Computed values

AuInTe2 [I4/mcm, no. 140] by DFT-PBEsol (remark: doubtful: it includes the strain energy of another functional's geometry) => E_form 0.16 eV atom⁻¹
ZrSnS2Se2, two-dimensional structure, +1.5% in-plane biaxial strain by DFT-PBE => E(ε) − E(0) 3.822 meV/atom, average in-plane stress (tensile positive) 0.980 N/m
TaOS [Cmmm, no. 65], at 4 GPa by PET-OMat-S (machine-learned potential) => atomic volume 15.2 Å^3/atom
Li4TeSeO8 [Amm2, no. 38], (001) biaxial strain, ε = -1.5% by HSE06@PBE => calculated direct band gap 4.376 eV
Li3Te4SbO12 [P1] by DFT-PBE => atomic volume 14.8 Å^3/atom
La3Sc3Hg2C2 [P-4m2, no. 115] by DFT-PBEsol => density of electronic states g(E) within roughly 0.2 eV on either side of the Fermi level 0.779 states/eV per atom
VPtSi [F-43m, no. 216], lattice parameters set to VNiSi values by AM05 => density of electronic states g(E) within roughly 0.2 eV on either side of the Fermi level 0.718 states/eV per atom, average Fermi velocity 2.180 10⁵ m/s, spin polarization near the Fermi level 60.82 %, largest atomic spin magnetic moment 0.855 μ_B
Ti2NbMo3 [Cmmm, no. 65] by DFT-PBEsol => atomic volume 15.7 Å^3/atom
CuAlF4 [Cmmm, no. 65], at 2 GPa by PBE+D3(BJ) => lattice parameter along the a axis 6.815 angstrom, length of lattice vector b 7.191 angstrom, lattice parameter c 2.850 angstrom, mass per unit volume 3.959 g/cc, nearest-neighbor distance averaged over all atoms 1.869 angstrom, minimum distance from Cu to its nearest neighbors 2.171 angstrom
face-centered cubic copper, ε_[111] = +1.6%, uniaxial by revTPSS => calculated band-gap energy 0.00 eV [measured: unstrained Cu (Fm-3m): band gap 0 eV (a metal, no gap)]
rhombohedral LaAlO3 [R-3c], +1% biaxial strain in the (0001) plane by DFT-PBE => E(ε) − E(0) 2.873 meV/atom, mean in-plane normal stress in the tension-positive convention 3.971 GPa
RuCoCuAl3 [Amm2, no. 38], ε_[100] = -1.2%, uniaxial by DFT-PBE => magnetic moment 0.06 μ_B/atom